Crystal & Space group & Case & Theory & Average volume per atom [Å³/atom] & experimental value \\
\hline
tetragonal SmCo9Si4 & I4/mcm, #140 & - & DFT-PBE & 12.2 & volume 12.45 Å³/atom (diffraction) \\
GaB$_2$N$_2$P & P3m1 & under an applied pressure of 10 GPa & DFT (LDA) & 9.1 & - \\
ordered Si$_{0.5}$Ge$_{0.5}$ & P3m1 & -1% biaxial strain parallel to (10$\bar{1}$0) & GFN1-xTB (tight binding) & 22.8 & - \\
Ga$_3$AlP$_3$As & Cm & +3% biaxial strain parallel to (001) & PBE+D3 & 22.1 & - \\
ordered In$_{0.5}$Ga$_{0.5}$As & P3m1 & -3% biaxial strain parallel to (10$\bar{1}$0) & DFT-PBE & 25.6 & - \\
BaSrOSe & P4/mmm & under an applied pressure of 4 GPa & DFT-PBE & 25.6 & - \\
B2 TiRu & Pm$\bar{3}$m & - & PET-MAD-S 1.6 (machine-learned potential) & 14.5 & volume 14.42 Å³/atom (diffraction) \\
As2I2SnZr & P2/m & +2% biaxial strain in the (100) plane & PBE+D3(BJ) & 30.0 & - \\
Ni4N & Pm-3m & -1% biaxial strain in the (110) plane & DFT (LDA) & 9.6 & - \\
Sr$_2$HfPbO$_6$ & I4/m & - & MACE-MPA-0 (machine-learned potential) & 14.5 & - \\
LaYSc$_2$O$_6$ & P$\bar{3}$m1 & - & DFT (LDA) & 13.7 & - \\
NbTiO$_4$ & P4/mmm & -0.8% axial strain in the [001] direction & DFT-PBEsol & 9.6 & - \\